Simulation summary

tetragonal ordered CrS0.5Se0.5 in P4mm by LDA -> D(E) averaged from about 0.2 eV below to about 0.2 eV above EF 0.846 states/eV per atom, avg. Fermi velocity vF 2.329 10⁵ m/s, near-EF spin polarization 37.52 %, largest local spin magnetic moment μ_spin 0.294 μ_B
SnGeO4 in Cmmm by WC -> reciprocal of the direction-averaged inverse hole effective mass 1.424 m_0
trigonal SnPb2I6 in P3m1, (0001) biaxial strain, ε = +1.5% by PBE0@PBE -> calculated minimum direct band gap 3.271 eV
ordered In0.375Ga0.625Se, 2D sheet, in-plane strain: +1%, biaxial by HSE06@PBE -> calculated minimum direct band gap 2.544 eV
tetragonal SnBa3S5 in I4/mcm, (001) biaxial strain, ε = +3% by revPBE -> electron effective mass m* 0.72 m_0
bismuth(III) chloride (BiCl3), 2D sheet, uniaxially strained in-plane by +0.8%, normal to a shortest lattice vector by revPBE -> conduction band minimum below the vacuum level 4.29 eV
cubic Rh2CaO4 in Fd-3m, +1.5% strain applied along the [111] axis by PBE -> mean atomic volume 13.0 A^3/atom; vs experimental value: unstrained Rh2CaO4 (Pnma): volume = 10.48 Å³/atom (diffraction)
BiSbO4 in I41/a, at 5 GPa by PBE -> electron effective mass m* 0.76 m_0
tetragonal zinc monoselenide (ZnSe) in P4/nmm by HSE03 -> calculated minimum direct band gap 2.516 eV; vs experimental value: ZnSe (cubic, F-43m): band gap = 2.67 eV (300 K)
monoclinic Ga3AsP2O12 in C2, +1.6% biaxial (001) strain at constant perpendicular cell length by r2SCAN (remark: doubtful) -> reciprocal of the direction-averaged inverse hole effective mass 3.785 m_0
trigonal ordered Ge0.125Si0.875C in P3m1, -0.75% strain applied along the [0001] axis by PET-OMat-S (machine-learned potential) -> mean atomic volume 10.6 A^3/atom
orthorhombic HfSc2O5 in Cmc21, -2.4% strain applied along the [100] axis by PBEsol -> calculated energy band gap 4.73 eV
zinc-blende cadmium monosulfide in F-43m, -3% strain applied along the [001] axis by PBEsol+D3(BJ) -> E(ε) − E(0) 1.624 meV/atom, applied uniaxial stress (σ > 0 for tension) -0.665 GPa
orthorhombic ordered W0.75Mo0.25O3 in Pmm2, -1.5% strain applied along the [001] axis by PBEsol -> E(ε) − E(0) 2.149 meV/atom, applied uniaxial stress (σ > 0 for tension) -3.179 GPa
rhombohedral magnesium hafnate (MgHfO3) in R-3 by MACE-MPA-0 (machine-learned potential) -> mean atomic volume 11.8 A^3/atom
Pb2SnS2Se in Imm2, -1% uniaxial strain along [100] by PET-MAD-S 1.6 (machine-learned potential) -> mean atomic volume 26.9 A^3/atom